Computed values

At the HSE06, with the vacuum from r2SCAN+rVV10 level, the (001) Mo3Nb6O38Se6 surface in C2 shows an IP (HSE06) of 9.91 eV and a depth of the HSE06 conduction band edge below the vacuum level at the most stable surface of 5.83 eV.

At the DFT code (PBEsol) level, SiC: 4H-SiC with 3 C and 1 O added, and 2 Si removed, structure 862e5e shows an energy relative to the starting structure of -4.48 eV.

According to r2SCAN+rVV10, BaBiNa in P-62m has an atomic volume of 36.5 A^3/atom. Measurements on it find a volume of 36.16 Å³/atom (diffraction).

At the VASP (mBJ) level, a 20 µm film of 4H-polytype AlN doped to 2 × 10¹⁵ per cm³ shows a voltage at breakdown of 11500 V, an E_max at breakdown of 6.17 MV/cm, a log10 of the tunneling current density at breakdown of -10.3 A/cm², a field for an electron ionization rate of 10⁴ cm⁻¹ of 6.54 MV/cm and an electron vd at breakdown of 0.717 10⁷ cm/s.

According to r2SCAN, Mg2NiSi in P63/mmc has a theoretical density of 3.49 g/cc, an E_compound − E_competing phases of 175 meV per atom, an E_coh per atom of 3.35 eV/atom and a DOS(EF) of 0.34 per eV per atom.

According to HSE06, Nd2MgTiO6 in R-3 (remark: 4f levels left out) has a calculated energy band gap of 4.99 eV.

According to PBE, PdAuZnGa in P4/nmm has a formation energy from the elements of -0.36 eV/atom.

At the r2SCAN+rVV10 level, Zr12P13Se11 in Pmm2 shows an atomic volume of 18.3 A^3/atom.